YInS3 (space group Pnma); r2SCAN; volume 22 Å³/atom
Cu5Ge2 (space group Cmcm); r2SCAN; volume 13 Å³/atom
Ba2HoSbO6 (space group Fm-3m); r2SCAN; volume 15 Å³/atom
CBTSe (space group Ama2); r2SCAN; volume 27 Å³/atom; vs experimental value: volume = 26.37 Å³/atom (298 K, diffraction)
MgGa2SiN4 (space group I-42m); PBEsol; volume 11 Å³/atom
Y5Pb3 (space group P63/mcm); r2SCAN+rVV10; volume 29 Å³/atom
Be2PbSnP4 (space group I-4); r2SCAN; volume 20 Å³/atom
BaEu7Er8Te16 (space group R-3m); r2SCAN+rVV10; volume 31 Å³/atom
PbLa3Te2 (space group Immm); r2SCAN; volume 35 Å³/atom
CdVO3Cl (space group Pnma); r2SCAN+rVV10; volume 16 Å³/atom
Li4EuIn (space group F-43m); r2SCAN; volume 22 Å³/atom
Li4V5O10 (space group P-1); r2SCAN+U; volume 9 Å³/atom